Calculated properties

We ran PBEsol on Hf$_{5}$Fe$_{4}$Ga (P4/mmm, No. 123) and found that its lattice constant a is 3.112 Å, its lattice constant c is 15.93 Å, its density is 12.76 g/cm³ and its mean distance to the nearest neighbour is 2.691 Å.
Experimentally, YbOCl (R-3m) has a = 3.723, c = 27.78 Å (powder X-ray diffraction). When YbOCl (R$\bar{3}$m, No. 166) is calculated with HSE06+D3, the lattice constant a is 3.684 Å, the lattice constant c is 27.91 Å, the density is 6.820 g/cm³, the mean distance to the nearest neighbour is 2.375 Å, the shortest distance from Cl to its first shell of neighbours is 2.728 Å and the longest distance from Cl to its first shell of neighbours is 2.728 Å.
When C$_{6}$H$_{3}$F$_{5}$O$_{3}$Se (P$\bar{1}$, No. 2) (under 1 GPa pressure) is calculated with r2SCAN+D3(BJ), the lattice constant a is 4.571 Å, the lattice constant b is 5.021 Å, the lattice constant c is 16.82 Å, the density is 2.587 g/cm³, the mean distance to the nearest neighbour is 1.278 Å and the shortest distance from Se to its first shell of neighbours is 1.656 Å.
Measurements on SnO (tetragonal, PbO (red) type, P4/nmm) find a density of 6.4 g/cm³ (X-ray). When SnO (Cmce, No. 64) is calculated with r2SCAN+rVV10, the lattice constant a is 4.522 Å, the lattice constant b is 5.150 Å, the lattice constant c is 12.11 Å, the density is 6.343 g/cm³ and the mean distance to the nearest neighbour is 2.142 Å.
We ran r²SCAN on Ir$_{3}$B$_{2}$ (Imma, No. 74) and found that its lattice constant a is 2.839 Å, its lattice constant b is 5.723 Å, its lattice constant c is 14.52 Å, its density is 16.85 g/cm³, its mean distance to the nearest neighbour is 2.115 Å and its shortest distance from Ir to its first shell of neighbours is 2.068 Å.
We ran HSE06 on K2SrCd2Te4 (C2/m) and found that its lattice constant a is 17.59 Å, its lattice constant b is 4.632 Å, its lattice constant c is 8.732 Å, its density is 4.481 g/cm³, its mean distance to the nearest neighbour is 3.060 Å and its β of the conventional cell is 110.2 °.
We ran PBEsol on Ti$_{2}$Fe$_{2}$In (P4/mbm, No. 127) and found that its lattice constant a is 6.924 Å, its lattice constant c is 3.052 Å, its density is 7.314 g/cm³ and its mean distance to the nearest neighbour is 2.464 Å.
We ran r²SCAN on Ga2BiSb (P-4m2) (P-4m2 order with 17% unlike pairs) and found that its lattice constant a is 4.418 Å, its lattice constant c is 24.93 Å, its density is 6.417 g/cm³ and its mean distance to the nearest neighbour is 2.699 Å.
When TaWMo$_{2}$C$_{4}$ (P3m1, No. 156) (+2% equibiaxial strain in (0001)) is calculated with r²SCAN, the lattice constant a is 3.003 Å, the lattice constant c is 11.29 Å, the density is 11.38 g/cm³, the mean distance to the nearest neighbour is 2.219 Å, the shortest distance from C to its first shell of neighbours is 2.200 Å and the longest distance from C to its first shell of neighbours is 2.287 Å.
We ran r²SCAN on ordered Ta$_{0.25}$Nb$_{0.75}$Pt$_{2}$ (Immm, No. 71) and found that its lattice constant a is 4.805 Å, its lattice constant b is 8.428 Å, its lattice constant c is 9.610 Å, its density is 17.24 g/cm³ and its mean distance to the nearest neighbour is 2.745 Å.
When HfSi$_{2}$C$_{3}$ (P3m1, No. 156) (under 6 GPa pressure) is calculated with r²SCAN, the lattice constant a is 3.185 Å, the lattice constant c is 16.06 Å, the density is 6.371 g/cm³, the mean distance to the nearest neighbour is 1.927 Å and the mean distance from the Hf site to its 4 nearest neighbours is 2.088 Å.
In the lab, C4H12CuN2O4 (P21/c) shows a = 5.452, b = 10.22, c = 7.518 Å (single crystal, 295 K, single-crystal X-ray diffraction, on the paper's own axes). When C4H12CuN2O4 (P21/c) (at 1 GPa) is calculated with HSE06+D3, the lattice constant a is 5.309 Å, the lattice constant b is 10.12 Å, the lattice constant c is 7.037 Å, the density is 1.968 g/cm³, the mean distance to the nearest neighbour is 1.147 Å and the shortest distance from Cu to its first shell of neighbours is 1.962 Å.
When Al$_{3}$B$_{3}$N$_{4}$As$_{2}$ (P3m1, No. 156) is calculated with r2SCAN+rVV10, the lattice constant a is 2.950 Å, the lattice constant c is 17.95 Å, the density is 3.919 g/cm³, the mean distance to the nearest neighbour is 1.763 Å, the shortest distance from As to its first shell of neighbours is 1.943 Å and the longest distance from As to its first shell of neighbours is 2.023 Å.
When CoPtNiSi3 (Pmm2) (-2.4% uniaxial strain along [100]) is calculated with r²SCAN, the lattice constant a is 3.639 Å, the lattice constant b is 3.818 Å, the lattice constant c is 5.826 Å, the density is 8.144 g/cm³, the mean distance to the nearest neighbour is 2.318 Å and the shortest distance from Si to its first shell of neighbours is 2.236 Å.
When MnCo$_{5}$Ga$_{2}$ (I4/mmm, No. 139) is calculated with PBEsol, the lattice constant a is 4.001 Å, the lattice constant c is 11.21 Å, the density is 9.051 g/cm³ and the mean distance to the nearest neighbour is 2.430 Å.
We ran r2SCAN+D3(BJ) on C$_{22}$H$_{14}$N$_{2}$ (P2$_{1}$/c, No. 14) and found that its lattice constant a is 9.442 Å, its lattice constant b is 5.192 Å, its lattice constant c is 15.14 Å, its density is 1.478 g/cm³, its mean distance to the nearest neighbour is 1.157 Å and its β of the conventional cell is 112.0 °.
When InSbSe4 (P-1) is calculated with PBEsol, the lattice constant a is 8.175 Å, the lattice constant b is 9.218 Å, the lattice constant c is 9.506 Å, the density is 6.079 g/cm³ and the mean distance to the nearest neighbour is 2.606 Å.
We ran r²SCAN on LaPtGaN (P4/nmm) and found that its lattice constant a is 3.972 Å, its lattice constant c is 8.948 Å, its density is 9.825 g/cm³, its mean distance to the nearest neighbour is 2.173 Å, its shortest distance from Ga to its first shell of neighbours is 1.934 Å and its longest distance from Ga to its first shell of neighbours is 1.934 Å.
Experiment gives LaCrO3 (R-3c) a = 5.53, c = 13.354 Å (diffraction). Experiment gives LaCrO3 (perovskite, Pnma) a density of 6.773 g/cm³ (from unit-cell volume). When rhombohedral perovskite lanthanum chromite is calculated with r²SCAN, the lattice constant a is 5.534 Å, the lattice constant c is 13.28 Å, the density is 6.756 g/cm³ and the mean distance to the nearest neighbour is 2.063 Å.
When TaNiPt (C2/m, No. 12) (under 3 GPa pressure) is calculated with r²SCAN, the lattice constant a is 4.678 Å, the lattice constant b is 8.212 Å, the lattice constant c is 9.108 Å, the density is 16.50 g/cm³, the mean distance to the nearest neighbour is 2.575 Å and the shortest distance from Ta to its first shell of neighbours is 2.498 Å.
When TaAu (Cmme, No. 67) is calculated with r²SCAN, the lattice constant a is 3.828 Å, the lattice constant b is 4.251 Å, the lattice constant c is 8.670 Å, the density is 17.79 g/cm³ and the mean distance to the nearest neighbour is 2.837 Å.
We ran HSE06 on ordered In$_{0.75}$Ga$_{0.25}$N (R$\bar{3}$m, No. 166) (under 2.5 GPa pressure) and found that its lattice constant a is 3.196 Å, its lattice constant c is 31.41 Å, its density is 8.430 g/cm³, its mean distance to the nearest neighbour is 2.246 Å, its shortest distance from N to its first shell of neighbours is 2.177 Å and its longest distance from N to its first shell of neighbours is 2.302 Å.
When RuCoSi$_{4}$ (R$\bar{3}$m, No. 166) (under 15 GPa pressure) is calculated with r²SCAN, the lattice constant a is 3.685 Å, the lattice constant c is 39.07 Å, the density is 5.904 g/cm³, the mean distance to the nearest neighbour is 2.279 Å, the shortest distance from Si to its first shell of neighbours is 2.195 Å and the longest distance from Si to its first shell of neighbours is 2.617 Å.
When Sn$_{6}$H$_{18}$F$_{2}$N$_{2}$Pd (C2/m, No. 12) is calculated with r2SCAN+rVV10, the lattice constant a is 10.91 Å, the lattice constant b is 9.086 Å, the lattice constant c is 10.00 Å, the density is 3.399 g/cm³, the mean distance to the nearest neighbour is 1.593 Å and the β of the conventional cell is 117.2 °.
When Cu$_{4}$Hg$_{2}$SiGeS$_{4}$Se$_{4}$ (P1, No. 1) (under 4 GPa pressure) is calculated with HSE06, the lattice constant a is 6.548 Å, the lattice constant b is 6.600 Å, the lattice constant c is 7.850 Å, the density is 6.136 g/cm³, the mean distance to the nearest neighbour is 2.273 Å and the shortest distance from Ge to its first shell of neighbours is 2.213 Å.
We ran r²SCAN on GeSn8C (R3m) (at 0.5 GPa) and found that its lattice constant a is 4.363 Å, its lattice constant c is 54.34 Å, its density is 5.752 g/cm³, its mean distance to the nearest neighbour is 2.594 Å, its shortest distance from C to its first shell of neighbours is 2.189 Å and its longest distance from C to its first shell of neighbours is 2.189 Å.
When Ti$_{2}$HfVN$_{4}$ (R3m, No. 160) (-3% equibiaxial strain in (0001)) is calculated with r²SCAN, the lattice constant a is 2.954 Å, the lattice constant c is 30.10 Å, the density is 8.347 g/cm³, the mean distance to the nearest neighbour is 2.104 Å, the shortest distance from V to its first shell of neighbours is 2.077 Å and the longest distance from V to its first shell of neighbours is 2.078 Å.
We ran r²SCAN on ordered Sn$_{0.125}$Si$_{0.875}$C (R3m, No. 160) (+1% equibiaxial strain in (0001)) and found that its lattice constant a is 3.171 Å, its lattice constant c is 61.75 Å, its density is 3.812 g/cm³, its mean distance to the nearest neighbour is 1.896 Å, its shortest distance from C to its first shell of neighbours is 1.841 Å and its longest distance from C to its first shell of neighbours is 2.049 Å.
We ran r²SCAN on ZrNbGe$_{2}$ (P$\bar{6}$m2, No. 187) (under 5 GPa pressure) and found that its lattice constant a is 3.929 Å, its lattice constant c is 5.540 Å, its density is 7.384 g/cm³, its mean distance to the nearest neighbour is 2.638 Å and its mean distance from the Ge site to its 8 nearest neighbours is 2.687 Å.
In experiments on CuFeSb (P4/nmm), a = 3.912, c = 6.262 Å (polycrystal, 300 K, structure refinement). When CuFeSb (P4/nmm, No. 129) is calculated with PBEsol, the lattice constant a is 3.849 Å, the lattice constant c is 6.202 Å, the density is 8.717 g/cm³ and the mean distance to the nearest neighbour is 2.594 Å.
When WAs (Cmcm, No. 63) (+1.5% equibiaxial strain in (001)) is calculated with r²SCAN, the lattice constant a is 3.314 Å, the lattice constant b is 9.148 Å, the lattice constant c is 12.73 Å, the density is 13.36 g/cm³, the mean distance to the nearest neighbour is 2.571 Å and the shortest distance from As to its first shell of neighbours is 2.550 Å.
In experiments on USb2 (tetragonal, P4/nmm), the density is 10.04 g/cm³. When USb2 (Pnma) is calculated with PBEsol, the lattice constant a is 7.419 Å, the lattice constant b is 4.164 Å, the lattice constant c is 10.10 Å, the density is 10.25 g/cm³, the mean distance to the nearest neighbour is 3.040 Å and the shortest distance from U to another atom is 3.079 Å.